Simulation summary

Formula	Symmetry	System	Theory	Remark	Enthalpy of formation [eV atom⁻¹]	measured
rock-salt sodium iodide	-	-	TPSS	doubtful: it includes the strain energy of another functional's geometry	-1.40	formation enthalpy -287.7 kJ/mol (compiled standard enthalpy)
Pb3Sn2SeSTe3	C2	-	MACE-MPA-0 (machine-learned potential)	-	-0.41	-
GeSb2SeTe3	R3m	free-standing 2D crystal, 1-layer slab	r2SCAN+SOC	doubtful: it includes the strain energy of another functional's geometry	-0.08	-
Sr2TiSnO6	I4/m	-	SCAN	doubtful: it includes the strain energy of another functional's geometry	-3.03	-
TaNbS2Se2	C2/m	-	DFT (PBE)	doubtful: it includes the strain energy of another functional's geometry	-0.95	-
Co2CuAu3In6	P2/m	-	DFT-LDA	doubtful: it includes the strain energy of another functional's geometry	-0.02	-
HfMn2	P6_3/mmc	-	PET-OMat-S (machine-learned potential)	-	-0.31	formation enthalpy -61 kJ/mol, or -0.21 eV per atom (give or take 0.021, by direct synthesis calorimetry)
Fe9In2GeC3	P-3m1	-	LAK	doubtful: it includes the strain energy of another functional's geometry	0.46	-
Pt3Se4Te2	C2/m	-	DFT-LDA	doubtful: it includes the strain energy of another functional's geometry	-0.36	-
SrAl2Si2	P-3m1	-	r2SCAN meta-GGA	doubtful: it includes the strain energy of another functional's geometry	-0.36	-
SnGe2SiO8	Pm	-	r2SCAN+rVV10	doubtful: it includes the strain energy of another functional's geometry	-2.14	-
RbKAl2F8	Cmmm	-	DFT (PBEsol)	-	-3.38	-